Relaxed structures from a DFT study of Ge on As's site in AlAs (F-43m)

They can include metastable forms, forms that only their symmetry keeps from distorting, and reference structures, such as a clean host or a free molecule. Many lattices were held, and may come from another functional.

A supercell with the defect (32 Al, 31 As and 1 Ge atoms, charge +1, net moment 2 μB), relaxed in r2SCAN:
64
Lattice="0 11.3537 0 -11.3537 0 0 0 0 11.3537" pbc="T T T"
Al -5.672 0.003 0.002
Al -2.843 2.837 0.002
Al -11.351 5.682 0.002
Al -8.518 8.511 0.002
Ge -9.935 1.42 1.419
As -4.258 1.42 1.419
As -7.088 4.267 1.426
As -1.427 4.266 1.412
As -9.935 7.097 1.419
As -4.258 7.097 1.419
As -7.088 9.927 1.412
As -1.427 9.927 1.426
Al -2.843 0.003 2.836
Al -5.672 2.837 2.836
Al -8.518 5.682 2.836
Al -2.843 5.683 2.847
Al -11.352 8.511 2.836
Al -5.672 8.511 2.847
Al -0.024 2.863 2.863
Al -8.491 11.33 2.863
As -7.088 1.427 4.266
As -1.428 1.413 4.266
As -9.928 4.267 4.266
As -4.258 4.259 4.258
As -7.096 7.097 4.257
As -1.42 7.097 4.258
As -9.942 9.927 4.266
As -4.258 9.935 4.258
Al -11.352 0.003 5.682
Al -8.518 2.837 5.682
Al -2.844 2.848 5.682
Al -5.677 5.678 5.677
Al -0.009 5.683 5.682
Al -8.507 8.511 5.681
Al -2.839 8.516 5.677
Al -5.672 11.346 5.682
As -9.935 1.42 7.096
As -4.258 1.42 7.096
As -7.096 4.259 7.096
As -1.42 4.259 7.096
As -9.935 7.097 7.096
As -4.258 7.097 7.096
As -7.096 9.935 7.096
As -1.42 9.935 7.096
Al -8.518 0.003 8.51
Al -11.352 2.837 8.51
Al -5.672 2.848 8.51
Al -8.507 5.683 8.51
Al -2.839 5.678 8.515
Al -5.677 8.516 8.515
Al -0.008 8.511 8.51
Al -2.843 11.346 8.51
As -7.088 1.413 9.926
As -1.427 1.427 9.926
As -9.942 4.266 9.926
As -4.257 4.259 9.934
As -7.096 7.098 9.934
As -1.419 7.097 9.934
As -9.927 9.927 9.926
As -4.258 9.935 9.934
Al -8.491 2.863 11.329
Al -5.672 5.683 11.345
Al -2.843 8.511 11.345
Al -0.024 11.33 11.329

A supercell with the defect (108 Al, 107 As and 1 Ge atoms, charge +1, net moment 2 μB), relaxed in r2SCAN:
216
Lattice="0 17.0306 0 -17.0306 0 0 0 0 17.0306" pbc="T T T"
Al -5.683 0.001 0.001
Al -2.849 2.835 0.003
Al -5.68 5.677 -0.001
Al -2.835 8.515 0
Al 0.001 11.348 0.001
Al -11.354 11.351 -0.001
Al -5.678 11.352 0
Al -14.195 14.181 0.003
Al -8.516 14.196 0
Al -2.855 14.175 0
Al -0.038 16.993 0.015
As -9.932 1.423 1.416
As -4.262 1.416 1.422
Ge -15.574 1.457 1.382
As -12.746 4.284 1.406
As -7.097 4.258 1.418
As -1.413 4.253 1.41
As -15.608 7.099 1.416
As -9.924 7.107 1.418
As -4.256 7.093 1.415
As -12.773 9.934 1.418
As -7.095 9.936 1.419
As -1.42 9.933 1.421
As -15.615 12.768 1.422
As -9.937 12.775 1.415
As -4.266 12.765 1.426
As -12.778 15.618 1.41
As -7.098 15.611 1.421
As -1.441 15.589 1.435
Al -8.515 0.003 2.835
Al -11.353 2.845 2.825
Al -5.683 2.838 2.838
Al -14.186 5.677 2.825
Al -8.517 5.677 2.835
Al -2.841 5.676 2.846
Al -17.027 8.516 2.835
Al -11.353 8.514 2.835
Al -5.678 8.513 2.842
Al -14.193 11.348 2.838
Al -2.841 11.348 2.84
Al -8.517 11.353 2.842
Al -11.354 14.189 2.846
Al -5.683 14.189 2.84
Al -0.008 14.173 2.847
Al -2.857 17.022 2.847
Al -0.038 2.823 2.876
Al -14.207 16.993 2.876
As -12.777 1.429 4.251
As -7.098 1.418 4.258
As -1.441 1.403 4.28
As -15.602 4.253 4.251
As -9.936 4.258 4.256
As -4.258 4.253 4.257
As -12.773 7.095 4.256
As -7.097 7.094 4.256
As -1.415 7.094 4.254
As -15.613 9.933 4.258
As -9.937 9.934 4.256
As -4.26 9.93 4.259
As -12.778 12.773 4.257
As -7.1 12.771 4.259
As -1.427 12.763 4.266
As -15.628 15.589 4.28
As -9.936 15.615 4.254
As -4.268 15.603 4.266
Al -14.195 2.835 5.688
Al -8.516 2.838 5.673
Al -2.855 2.838 5.694
Al -11.355 5.676 5.674
Al -5.679 5.676 5.677
Al -0.008 5.676 5.68
Al -14.192 8.515 5.673
Al -8.516 8.514 5.676
Al -2.84 8.513 5.678
Al -0.002 11.348 5.679
Al -11.354 11.352 5.677
Al -5.679 11.352 5.679
Al -14.193 14.175 5.694
Al -8.517 14.19 5.678
Al -2.843 14.188 5.682
Al -11.354 17.023 5.68
Al -5.682 17.029 5.679
Al -0.008 17.022 5.696
As -15.615 1.416 7.101
As -9.937 1.423 7.094
As -4.266 1.413 7.104
As -12.772 4.259 7.098
As -7.096 4.256 7.094
As -1.418 4.253 7.096
As -15.607 7.093 7.094
As -9.935 7.096 7.093
As -4.256 7.093 7.095
As -12.774 9.935 7.094
As -7.097 9.933 7.095
As -1.421 9.93 7.098
As -15.618 12.765 7.104
As -9.938 12.774 7.095
As -4.261 12.769 7.1
As -12.778 15.613 7.096
As -7.1 15.61 7.098
As -1.427 15.603 7.106
Al -14.193 0.001 8.521
Al -11.354 2.839 8.518
Al -5.678 2.838 8.517
Al 0.001 2.838 8.521
Al -14.191 5.677 8.518
Al -8.514 5.678 8.512
Al -2.839 5.676 8.517
Al -11.353 8.517 8.512
Al -5.677 8.515 8.515
Al -0.004 8.513 8.516
Al -14.192 11.352 8.517
Al -8.516 11.354 8.515
Al -2.84 11.352 8.517
Al -11.354 14.192 8.517
Al -5.679 14.19 8.517
Al -0.002 14.19 8.521
Al -8.517 17.027 8.516
Al -2.841 17.029 8.521
As -12.773 1.42 9.935
As -7.095 1.42 9.933
As -1.42 1.418 9.936
As -15.61 4.258 9.935
As -9.931 4.26 9.931
As -4.256 4.256 9.934
As -12.77 7.1 9.931
As -7.094 7.096 9.932
As -1.418 7.094 9.935
As -15.611 9.936 9.933
As -9.934 9.937 9.932
As -4.257 9.933 9.936
As -12.774 12.775 9.934
As -7.097 12.774 9.936
As -1.421 12.771 9.939
As -15.613 15.611 9.936
As -9.937 15.613 9.935
As -4.26 15.61 9.939
Al -8.51 2.841 11.348
Al -11.348 5.683 11.347
Al -14.189 8.521 11.348
Al -17.027 0.003 11.353
Al -11.353 0.004 11.355
Al -14.186 2.844 11.354
Al -2.835 2.838 11.354
Al -17.027 5.677 11.355
Al -5.674 5.678 11.352
Al -8.513 8.518 11.351
Al -2.837 8.514 11.355
Al -11.353 11.357 11.352
Al -5.677 11.354 11.354
Al -0.004 11.353 11.356
Al -14.192 14.196 11.354
Al -8.516 14.193 11.355
Al -2.84 14.19 11.355
Al -5.678 17.027 11.356
As -15.608 1.423 12.77
As -9.924 1.421 12.762
As -4.256 1.423 12.776
As -12.765 4.266 12.764
As -7.092 4.26 12.769
As -1.417 4.258 12.774
As -15.61 7.107 12.763
As -9.93 7.101 12.768
As -4.255 7.096 12.773
As -12.77 9.938 12.769
As -7.094 9.937 12.773
As -1.418 9.934 12.775
As -15.607 12.775 12.776
As -9.935 12.776 12.773
As -4.256 12.774 12.776
As -12.773 15.613 12.774
As -7.097 15.613 12.775
As -1.415 15.615 12.775
Al -14.186 0.014 14.192
Al -8.517 0.004 14.192
Al -17.017 2.845 14.192
Al -5.68 2.839 14.192
Al -11.334 2.85 14.173
Al -14.18 5.696 14.173
Al -8.508 5.683 14.186
Al -2.835 5.676 14.193
Al -17.027 8.514 14.192
Al -11.348 8.522 14.186
Al -5.674 8.517 14.191
Al -14.191 11.351 14.192
Al -8.514 11.357 14.191
Al -2.839 11.352 14.193
Al -11.355 14.195 14.193
Al -5.679 14.192 14.193
Al -0.008 14.189 14.192
Al -2.841 17.023 14.193
As -12.747 1.432 15.585
As -7.097 1.42 15.611
As -1.413 1.429 15.616
As -15.598 4.284 15.585
As -9.926 4.266 15.603
As -4.259 4.259 15.61
As -12.765 7.105 15.603
As -7.092 7.1 15.609
As -1.417 7.095 15.611
As -15.61 9.934 15.611
As -9.931 9.939 15.609
As -4.256 9.935 15.613
As -12.772 12.771 15.61
As -7.096 12.775 15.613
As -1.418 12.773 15.616
As -15.602 15.617 15.616
As -9.936 15.613 15.611
As -4.258 15.612 15.616
Al -11.353 0.014 17.024
Al -8.515 2.844 17.025
Al -14.166 2.864 17.005
Al -17.017 5.677 17.024
Al -11.334 5.696 17.019
Al -14.187 8.515 17.025
Al -8.51 8.521 17.028

A supercell with the defect (32 Al, 31 As and 1 Ge atoms, charge +1, net moment 2 μB), relaxed in HSE06 with r2SCAN's correction to the forces for the k-mesh:
64
Lattice="0 11.3524 0 -11.3524 0 0 0 0 11.3524" pbc="T T T"
Al -5.668 0.005 -0.001
Al -2.846 2.837 0.001
Al -11.347 5.684 -0.001
Al -8.516 8.506 0.001
Ge -9.92 1.433 1.405
As -4.259 1.418 1.42
As -7.083 4.27 1.425
As -1.425 4.261 1.408
As -9.934 7.093 1.42
As -4.257 7.095 1.42
As -7.091 9.927 1.407
As -1.434 9.918 1.435
Al -2.85 0.001 2.837
Al -5.669 2.839 2.833
Al -8.513 5.684 2.833
Al -2.843 5.68 2.846
Al -5.673 8.51 2.846
Al 0.001 8.503 2.837
Al -0.047 2.873 2.885
Al -8.479 11.305 2.885
As -7.091 1.431 4.263
As -1.434 1.403 4.272
As -9.922 4.261 4.263
As -4.259 4.256 4.258
As -7.097 7.093 4.258
As -1.422 7.092 4.26
As -9.95 9.919 4.272
As -4.261 9.931 4.26
Al 0.001 0.001 5.688
Al -8.516 2.837 5.684
Al -2.844 2.85 5.682
Al -5.673 5.679 5.674
Al -0.008 5.68 5.681
Al -8.503 8.508 5.682
Al -2.839 8.513 5.677
Al -5.673 11.344 5.681
As -9.934 1.418 7.097
As -4.257 1.418 7.095
As -7.094 4.258 7.093
As -1.42 4.256 7.097
As -9.934 7.095 7.095
As -4.259 7.094 7.097
As -7.097 9.933 7.097
As -1.422 9.93 7.099
Al -8.513 0.005 8.507
Al -11.347 2.839 8.507
Al -5.667 2.851 8.505
Al -8.501 5.685 8.505
Al -2.836 5.679 8.511
Al -5.673 8.517 8.511
Al -0.008 8.51 8.511
Al -2.843 11.344 8.511
As -7.082 1.413 9.921
As -1.425 1.431 9.929
As -9.94 4.269 9.921
As -4.255 4.258 9.933
As -7.094 7.098 9.933
As -1.42 7.093 9.935
As -9.922 9.927 9.929
As -4.259 9.933 9.935
Al -8.47 2.882 11.308
Al -5.667 5.685 11.339
Al -2.844 8.508 11.341
Al -0.047 11.305 11.317

A supercell with the defect (32 Al, 31 As and 1 Ge atoms, charge +1, net moment 2 μB), relaxed in PBEsol with r2SCAN's correction to the forces for the k-mesh:
64
Lattice="0 11.3638 0 -11.3638 0 0 0 0 11.3638" pbc="T T T"
Al -2.841 2.838 0.003
Al -0.002 5.686 0.004
Al -8.526 8.523 0.003
Al -5.678 11.362 0.004
Ge -9.964 1.399 1.441
As -4.261 1.421 1.421
As -7.102 4.261 1.431
As -1.434 4.275 1.418
As -9.943 7.103 1.421
As -4.264 7.1 1.42
As -7.089 9.929 1.418
As -1.422 9.942 1.416
Al -2.835 0.006 2.835
Al -5.678 2.837 2.843
Al -0.004 2.869 2.845
Al -8.527 5.686 2.843
Al -2.846 5.691 2.849
Al -11.358 8.529 2.835
Al -5.673 8.518 2.849
Al -8.495 11.359 2.845
As -7.089 1.423 4.275
As -1.422 1.425 4.263
As -9.941 4.275 4.275
As -4.261 4.264 4.263
As -7.1 7.103 4.263
As -1.417 7.109 4.258
As -9.939 9.942 4.263
As -4.255 9.947 4.258
Al -11.358 0.006 5.676
Al -8.526 2.838 5.682
Al -2.845 2.847 5.686
Al -5.684 5.68 5.685
Al -0.008 5.691 5.687
Al -8.517 8.519 5.686
Al -2.839 8.525 5.68
Al -5.672 11.356 5.687
As -9.943 1.421 7.102
As -4.264 1.421 7.105
As -7.105 4.259 7.106
As -1.422 4.264 7.102
As -9.943 7.1 7.104
As -4.261 7.103 7.102
As -7.1 9.942 7.102
As -1.417 9.947 7.096
Al -5.682 2.844 8.523
Al -0.002 2.837 8.519
Al -8.52 5.681 8.523
Al -2.844 5.68 8.525
Al -5.684 8.52 8.525
Al -0.008 8.518 8.513
Al -8.527 11.362 8.519
Al -2.846 11.356 8.513
As -7.102 1.41 9.943
As -1.434 1.423 9.93
As -9.954 4.261 9.943
As -4.265 4.259 9.946
As -7.105 7.099 9.946
As -1.422 7.103 9.941
As -9.941 9.929 9.929
As -4.261 9.942 9.941
Al -0.004 11.359 11.335
Al -8.519 2.844 11.36
Al -5.682 5.681 11.361
Al -2.845 8.519 11.358
